Simulation summary

| compound | symmetry | method | theoretical band gap [eV] | observed |
|---|---|---|---|---|
| P₂TeO₇ | Cc | DD-r2SCANH with spin-orbit coupling | 6.54 | - |
| Mg₂ScNbO₆ (magnesium scandium niobium oxide) | R3 | r2SCANh | 5.21 | - |
| NaBa2OsO6 | Fm-3m | DFT-HSE06 | 0.85 | - |
| Cs₂ZnF₄ (cesium zinc fluoride) | Cmcm | DFT-r2SCAN | 5.48 | - |
| Rb9Cr2P4H5 | C2/m | r2SCAN+rVV10 | 0.00 | - |
| Na₂CrMoS₄ (sodium chromium molybdenum sulfide) | P3m1 | r2SCANh | 1.63 | - |
| β-mercuric chromate | - | DFT-r2SCAN | 1.75 | - |
| Ga₂HfBr₆ (gallium hafnium bromide) | P-31m | GW (G₀W₀@r2SCAN) | 3.87 | - |
| CoScAlO₄ (cobalt scandium aluminum oxide) | Imma | r2SCAN+U | 3.53 | - |
| Cs-Sr-Sn compound Cs₂SrSn₄ | C2/m | DFT-HSE06 | 1.21 | - |
| BeLiB₃N₄ | Cm | r2SCANh | 4.78 | - |
| calcium hexafluoroplumbate | Fm-3m | G0W0 with spin-orbit coupling | 8.47 | - |
| TlNbS₃ (thallium niobium sulfide) | Pnma | DFT-HSE06 | 0.88 | - |
| YHfTaO₆ (yttrium hafnium tantalum oxide) | P312 | DFT-PBE | 4.12 | - |
| GaAsO₃ | Pnma | r2SCAN+rVV10 | 2.86 | - |
| ZrFe2Si2 | Pbcm | DFT-r2SCAN | 0.00 | - |
| NaCl-type thallium iodide | - | DFT-HSE06 | 2.75 | TlI (Cmcm): band gap 2.8 eV |
| cobalt phosphosulfide | Pca2₁ | DFT-r2SCAN | 1.41 | CoPS (pyrite-type derivative, tetragonal): band gap 0.4 eV (298 K) |
| EuTa2O6 | C2/m | DFT-PBE | 0.00 | - |
| lithium aluminum selenide | Pmc2₁ | HSEsol | 3.30 | LiAlSe2 (Pna21): band gap 3.6 eV (powder, optical band gap) |
| InNaCl₂F₂ | P2/c | r2SCAN+rVV10 | 4.13 | - |
| Mn3Ru | Cmcm | DFT-r2SCAN | 0.00 | - |
| RbLi₄F₅ (rubidium lithium fluoride) | Amm2 | DFT-PBE | 6.83 | - |
| SrSb2O4 | C2 | DD-r2SCANH with spin-orbit coupling | 3.36 | - |
| lithium metasilicate | Cmc2₁ | an optimally tuned hybrid | 9.32 | - |
| AuXeF₇ | P1 | r2SCAN+D4 | 2.17 | - |
| Na2Pd3S4 | Immm | DFT-r2SCAN | 0.24 | - |
| La₄N₂Te₃ | Pnnm | DFT-HSE06 | 1.26 | - |
| TlAlS₂ (thallium aluminum sulfide) | C2/c | DFT-PBE | 2.21 | - |
| Na4EuSi2Se6 | C2 | DFT-PBE | 0.66 | - |
| NaCaBi | Pnma | DFT-HSE06 | 0.82 | - |
| AlBaO₂I | C222₁ | DFT-HSE06 | 4.57 | - |